{"formula": "wolframite-type InVO₄", "sg": "P2/c", "case": "+1.5% isotropic strain within the (001) plane", "xc": "DFT (r2SCAN)", "remark": "without LO-TO splitting", "highest zone-center phonon [cm⁻¹]": 810, "lab value": "unstrained InVO4 (Cmcm): highest zone-centre phonon = 918 cm⁻¹ (Raman)"}
{"formula": "orthorhombic yttrium copper germanide Y₂CuGe", "sg": "Amm2", "xc": "DFT (PBEsol)", "remark": "without LO-TO splitting", "highest zone-center phonon [cm⁻¹]": 205}